[DFT (PBEsol)] monoclinic CoFe4 (space group C2/c, #15): cell volume per atom = 9.8 Å3/atom
[PET-OMat-S (machine-learned potential)] CoCuAl2 (space group P4/mmm), neutral Cu-on-Co antisite, 32-atom cell, from the pure elements: E_f = 0.87 eV
[DFT (r2SCAN)] Mn2V2O7 (space group C2/m): highest spin moment of any atom = 3.833 μ_B; vs experimental value: Mn2V2O7 (alpha, triclinic, P-1): ordered moment 5.19 μB (single crystal, for Mn, 4 K, single-crystal neutron diffraction refinement)
[DFT (r2SCAN)] 3R-CuLaO2: computed bandgap energy = 2.78 eV
[DFT (PBE)] tetragonal V2LuYO8 (space group I-4, #82): polycrystalline longitudinal sound velocity = 6.212 km/s, shear sound speed (polycrystalline) = 3.192 km/s, Debye temperature from elastic wave velocities = 466.2 K
[hybrid DFT (HSE06)] InGaTe2 (space group Pm): computed lowest direct bandgap = 0.786 eV
[optB86b-vdW] tetragonal dinickel boride (Ni2B) (space group I4/mcm, #140), P_B center, 1/8 substitution: mean density of states in a window of roughly ±0.4 eV centred on EF = 0.629 states/eV per atom
[DFT (PBE)] orthorhombic Ta2Hf2ZrN5 (space group Imm2, #44): cell volume per atom = 11.4 Å3/atom
[DFT (PBE)] theta-alumina: computed largest spacing between adjacent energy levels near the Fermi level = 4.660 eV, computed E_LUMO − E_HOMO = 4.660 eV; vs experimental value: band gap 7.4 eV (θ)
[PBE+D3] strontianite (strontium carbonate), (0 0 1)-oriented surface, slab thickness = 12.7 Å: ionization energy = 4.40 eV
[DFT (PBEsol)] Zr2Ti2CrN5 (space group Immm), (010) surface, 6.5 Å film: γ_surf = 1.44 J/m²
[MACE-MPA-0+D3(BJ) (machine-learned potential)] HfZr3O8 (space group P1): formation enthalpy = -3.63 eV per atom
[DFT (PBEsol)] monoclinic Sn2GeSiO8 (space group P2, #3), Al_Ge center, 1/4 substitution: total magnetic moment per cell = 0.998 μ_B, highest spin moment of any atom = 0.091 μ_B
[DFT (PBE)] WRu2IrO8 (space group Cmmm), neutral O vacancy (next to 1 Ir and 2 Ru), 24-atom cell: mean density of states in a window of roughly ±0.4 eV centred on EF = 0.552 states/eV per atom
[revPBE] monoclinic ZnCd2MgO4 (space group Pm, #6), neutral Zn_Cd center (site 2 of 2), relative to the pure elements, supercell of 32 atoms (remark: doubtful: it includes the strain energy of another functional's geometry): E_f = -1.14 eV
[DFT (PBE)] hexagonal CrTiP (space group P-62m, #189), (10-10)-oriented surface, slab thickness = 22.2 Å (remark: doubtful): workfunction = 4.01 eV
[DFT (PBE)] HfSnGe2O8 (space group C222): cell volume per atom = 12.6 Å3/atom
[WC] monoclinic TiZrHf2N4 (space group P2/m, #10): formation enthalpy = -1.91 eV per atom
[DFT (LDA)] orthorhombic Si4C3Ge (space group Amm2, #38), neutral C_i center, simulation box of 48 atoms: mean density of states in a window of roughly ±0.4 eV centred on EF = 0.049 states/eV per atom
[DFT (PBEsol)] rhombohedral AlScCTe (space group R3m, #160), (11-20)-oriented surface, slab thickness = 11.4 Å: ionization energy = 4.39 eV
[DFT (LDA)] beta1-NiZn (space group P4/mmm) (remark: doubtful: it includes the strain energy of another functional's geometry): formation enthalpy = -0.28 eV per atom
[DFT (PBE)] rhombohedral Hf2AgN3 (space group R-3m, #166): electron effective mass = 0.44 m_0
[SevenNet-0 (machine-learned potential)] VAlBi (space group P3112): formation enthalpy = 0.26 eV per atom
[Tersoff (force field)] rhombohedral CSi3 (space group R3m, #160), (11-20)-oriented surface, slab thickness = 10.2 Å: γ_surf = 1.29 J/m²
[DFT (PBEsol)] Co (space group Fm-3m), (110) surface, 6.1 Å film: magnetic moment per atom = 1.69 μB per atom
[PBE+rVV10L] GaAl2In3Se6, two-dimensional structure (remark: doubtful: it includes the strain energy of another functional's geometry): mixing enthalpy ΔH_mix with respect to InGaSe2 and InAlSe2 in the same 2D structure = -9.260 meV per atom
[DFT (PBEsol)] GePtS2Se2, Cl_Se center in a sheet, 1/12 substitution (remark: doubtful): workfunction = 4.87 eV
[RPBE] cubic lead chloride (PbCl2) (space group Fm-3m, #225), (1 1 0)-oriented surface, slab thickness = 7.3 Å (remark: doubtful: it includes the strain energy of another functional's geometry): γ_surf = 0.08 J/m²
[DFT (r2SCAN)] iridium (Ir), (0 0 1)-oriented surface, slab thickness = 11.5 Å: γ_surf = 3.08 J/m²
[DFT (r2SCAN)] aluminum nitride (AlN), (10-10)-oriented surface, slab thickness = 8.1 Å: CBM depth below vacuum = 2.79 eV; vs experimental value: AlN (P63mc): electron affinity 1.9 eV
[DFT (PBE)] rhombohedral AlInZnO4 (space group R3m, #160), (11-20)-oriented surface, slab thickness = 6.6 Å: computed bandgap energy = 1.74 eV
[PBE+D3(BJ)] rhombohedral WSSe (space group R3m, #160), two-dimensional structure, 3 layers thick: computed bandgap energy = 0.53 eV; vs experimental value: WSSe (R3m): optical gap 1.84 eV (film, 1 layer, photoluminescence band centre)